Simulation summary

We ran r²SCAN+rVV10 with independent particles and HSE06's gap, where absorption reaches 1 per μm on potassium metaborate (R-3c, #167) (gap: HSE06, wavelength: 589, thickness: 500) (remark: 0.74 eV above the gap) and found that its threshold energy hν for an absorption coefficient of 1 per micron is 6.86 eV. When BaPb3S4 (I4/mmm) is calculated with r²SCAN+rVV10, the DOS effective mass of electrons mde is 0.40 m_e, the electron effective mass in the lightest direction is 0.16 m_e, the electron effective mass in the heaviest direction is 0.77 m_e, the energy separation to the next conduction band at the CBM is 0.19 eV, the hole DOS mass is 0.30 m_e and the mh* along the lightest direction is 0.20 m_e. We ran DFT-HSE06 on BaCs2F4 (I-42d, #122) and found that its calculated bandgap energy is 8.24 eV. We ran DFT-HSE06 on Mg5P4Sr (P-3m1, #164) and found that its calculated bandgap energy is 1.89 eV. When NaCdSb (P63mc) is calculated with DFT-HSE06, the calculated bandgap energy is 0.43 eV. When ilmenite NiTiO3 (R-3) is calculated with r²SCAN+U, the atomic volume is 10.3 Å^3/atom. Measurements on NiTiO3 (R-3) find a volume of 10.08 Å³/atom (diffraction). We ran DFT-r2SCAN on MnRbSe2 (I-4m2, #119) and found that its vF (rms) is 3.65 10⁵ m/s and its majority-minus-minority spin difference in the squared Drude plasma frequency Δ(ω_p²) is 5.2 eV². We ran DFT-PBEsol on Mo2NaS4 (C2/m, #12) and found that its calculated bandgap energy is 0.00 eV.